compound; space group; case; method; remark; result; lab value
InAsTe3; P21/m; -; r2SCAN+rVV10; -; "density 6.32 g/cm³; energy above competing phases 25 meV/atom; cohesive energy 2.84 eV/atom"; -
orthorhombic As4Se3; Pnma; antisite As on the Se sublattice; the study of a defect (r2SCAN+rVV10, against HSE06's band edges); -; "defect's formation energy in mid-gap, under the growth that favours it 0.86 eV; defect's formation energy in mid-gap on its cheapest site, under the growth that favours it 0.83 eV"; -
nordenskiöldine (CaSn(BO3)2); -; -; r2SCAN+U; -; energy of formation -2.72 eV/atom; -
trigonal Ti3Ga2C2; P-3m1; -; DFT (r2SCAN); -; "density 5.39 g/cm³; energy above competing phases 26 meV/atom; cohesive energy 5.76 eV/atom; states at Fermi level 0.38 per eV per atom"; -
Cs2LiLuCl6; Fm-3m; -; hybrid DFT (HSE06); -; "calculated least direct gap 6.77 eV; calculated band gap with spin-orbit coupling 6.70 eV; density 3.80 g/cm³; energy above competing phases -2 meV/atom"; -
InGaTe3; Cc; (11-1) surface; r2SCAN+rVV10; perhaps lowered by a distortion; surface energy 0.49 J/m2; -
monoclinic BaMn3O6; C2/m; (010)-oriented surface; DFT (r2SCAN); -; adsorption energy of H by r2SCAN -1.485 eV; -
CaSnSe2; R-3m; neutral Sn vacancy, Sn-rich; DFT (r2SCAN); -; defect formation energy 0.51 eV; -
tetragonal Sr3Ag2; P4/mbm; (310)-oriented surface; DFT (r2SCAN); on (310), with the saddle 0.30 eV below the gas; barrier to splitting gaseous N2 in r2SCAN 0.00 eV; -
triclinic Sr3Ga4O9; P-1; (101)-oriented surface; DFT (r2SCAN); -; surface energy 1.00 J/m2; -
SrRh2Ga2; Fddd; -; DFT (PBEsol); -; bulk modulus 87 GPa; -
4H-SiC; -; S-on-Si substitution; r2SCAN, against HSE06's band edges; -; "defect's donor level, below the conduction-band bottom 0.82 eV; defect's acceptor level, above the valence-band top 2.88 eV; defect's deepest level, from the nearer band edge 1.11 eV"; -
trigonal AlGeTe3; P-31m; -; G0W0 with spin-orbit coupling; -; calculated band gap 1.66 eV; -
tetragonal Tl2HgSnSe4; I-42m; start: r²SCAN; GW (G0W0 from r2SCAN); -; calculated band gap 1.46 eV; band gap = 1.26 eV
orthorhombic MgCdZn2O4; Pmn2_1; (110)-oriented surface; DFT (r2SCAN); -; ionization energy 5.95 eV; -
orthorhombic BaMgF4; Cmc2_1; -; DFT (r2SCAN); -; bulk modulus 61 GPa; bulk modulus = 60.65 GPa (orthorhombic, 293 K, adiabatic, Hill average of measured single-crystal constants, ultrasonic pulse)
cubic Lu3SnC; Pm-3m; -; RPA on RPBE's orbitals, for r2SCAN+rVV10's lowest face; -; surface energy by the RPA 1.24 J/m²; -
AgHg2InSe4; Cm; -; hybrid DFT (HSE06); -; calculated band gap 0.23 eV; -
V8GaC4; P-3m1; -; DFT (r2SCAN); -; bulk modulus 219 GPa; -
trigonal Ca2In2S5; P-3m1; -; hybrid DFT (HSE06); -; calculated band gap 1.67 eV; -
LaSc5Rh4; P4/mmm; -; r2SCAN+rVV10; -; bulk modulus 94 GPa; -
Co2(AsO4)(OH); Pnnm; -; r2SCAN+U; -; "density 4.20 g/cm³; energy above competing phases -18 meV/atom"; -
chalcopyrite CdSiAs2; I-42d; -; an optimally tuned hybrid with spin-orbit coupling; -; calculated band gap 1.41 eV; band gap = 1.6 eV (chalcopyrite, 298 K)
tetragonal Na3VO4; I-42m; -; DFT (r2SCAN); -; "density 2.61 g/cm³; cohesive energy 4.73 eV/atom"; Na3VO4 (cubic): density = 2.722 g/cm³
orthorhombic Zr2Co3Si5; Ibam; -; DFT (r2SCAN); the magnetic order is undecided; net moment 0.00 μB/atom; -
PrIr3B2; P6/mmm; -; DFT (r2SCAN); -; energy of formation -0.68 eV/atom; -
tetragonal Ir2ZnAl; P4/mmm; (103)-oriented surface; DFT (r2SCAN); -; work function 4.78 eV; -
triclinic Rb8Li8Mg7MoO16; P1; -; DFT (r2SCAN); -; "density 3.55 g/cm³; energy above competing phases 145 meV/atom; cohesive energy 4.03 eV/atom"; -
monoclinic YPd8Au2; C2/m; -; DFT (r2SCAN); -; "density 12.43 g/cm³; energy above competing phases 12 meV/atom; cohesive energy 4.34 eV/atom; states at Fermi level 0.65 per eV per atom"; -
orthorhombic YTa2N4; Pnma; -; DFT (r2SCAN); -; volume 11.7 Å³/atom; -
BaMg2S3; Immm; -; hybrid DFT (HSE06); -; calculated least direct gap 3.31 eV; -
YZrCo7; R-3m; (01-15) surface; DFT (r2SCAN); -; surface energy 2.21 J/m2; -